Simulation summary

1. CaAl2SiO6 (space group P-1): hybrid DFT (HSE06) calculated minimum vertical gap between the valence and conduction bands 6.91 eV
2. InAl2Sb3 (space group C222): r2SCAN+rVV10 modulus of rigidity (G) 28 GPa, elastic modulus (E) 72 GPa
3. Ag8Al6RhHfF32 (space group P-1): DFT (r2SCAN) formation enthalpy -2.81 eV per atom
4. Hf18Si19 (space group Pmma): DFT (r2SCAN) volumetric mass density 9.90 g/cm³, energy above the convex hull of competing phases 32 meV/atom, energy of cohesion 6.29 eV per atom, DOS at EF 0.28 per eV per atom
5. OsIrSiP7 (space group Pc), (010) surface: DFT (r2SCAN) surface energy 1.61 J/m²
6. Zr19N20 (space group R3m): DFT (r2SCAN) volumetric mass density 6.97 g/cm³, energy above the convex hull of competing phases 13 meV/atom, energy of cohesion 7.14 eV per atom, DOS at EF 0.16 per eV per atom
7. ZnBeTe2 (space group I-42d): hybrid DFT (HSE06) Nv*K* for holes (HSE06) 2.1, mh* in the lightest direction (HSE06) 0.42 m₀, HSE06 hole effective mass along the heaviest direction 0.42 m₀, smallest HSE06 direct gap between the top two valence bands near the band edge 0.00 eV, assured hole Fermi surface complexity factor (HSE06) 2.1, assured DOS mass md* for holes from HSE06 0.69 m₀
8. SrLuScGa2OS6 (space group P312): a fit to the RPA's screening (on r2SCAN's bands) range-separation parameter μ 1.24 Å⁻¹
9. CaBeAlPN4 (space group P3_1): hybrid DFT (HSE06) calculated band-gap energy 4.95 eV
10. cesium magnesium chloride (space group P6_3/mmc): DD-r2SCANH with spin-orbit coupling calculated band-gap energy 8.89 eV; vs measured: band gap 8.5 eV
11. SnGe6 (space group R-3): r2SCAN+rVV10 formation enthalpy 0.03 eV per atom
12. Sc6Co2Ga (space group Immm): DFT (r2SCAN) (remark: the magnetic order is undecided) magnetization M 0.00 μB/atom
13. Mg7Nb2O6N3 (space group P-3m1): DFT (r2SCAN) formation enthalpy -2.37 eV per atom
14. W24AsN47 (space group P1), (01-1) surface: DFT (r2SCAN) surface energy 1.42 J/m²
15. LaNi2Ir3 (space group Amm2): DFT (r2SCAN) rms electron velocity at the Fermi level 2.94 10⁵ m/s, plasma energy along the a direction 3.53 eV, plasma frequency for light polarized along b 3.91 eV, c-axis plasma frequency 3.67 eV
16. Ca3CuGa2P3S (space group R-3m): DFT (r2SCAN) incompressibility 71 GPa